First-principles data

When Bi1 P2 S7 Tl2 [No. 15] is calculated with BLYP (remark: it relaxed far from the starting structure), the enthalpy of formation is -0.39 eV atom⁻¹.
Experimentally, C (Fd-3m) has a band gap of 5.5 eV (diamond). When cubic diamond (C) (structure from r2SCAN relaxation) is calculated with an optimally tuned hybrid, the calculated electronic band gap is 5.85 eV.
We ran optB86b-vdW on chalcopyrite AgInS2 [No. 122] and found that its enthalpy of formation is -0.43 eV atom⁻¹.
In experiments on Cu6 Sn5 (C2/c), the volume is 17.78 Å³/atom (diffraction). When Cu6 Sn5 [No. 15] is calculated with MS2, the atomic volume is 17.7 Å³ per atom.
When C6 Cr23 [No. 225] is calculated with HSE06 hybrid DFT, the spin magnetic moment of Cr is 3.62 Bohr magnetons.
As measured, C1 Ge1 V2 (P63/mmc) has a bulk modulus of 165 GPa (MAX phase). We ran PBE0 on C1 Ge1 V2 [No. 194] and found that its incompressibility is 218 GPa.
We ran r2SCAN+D3 on tetragonal FeTe (remark: D3 may have made this false) and found that its enthalpy of formation is -0.15 eV atom⁻¹.
When geikielite (MgTiO3) [No. 148] is calculated with DFT (PBE), the frequency of the highest optical mode at Γ with LO–TO splitting is 778 cm⁻¹.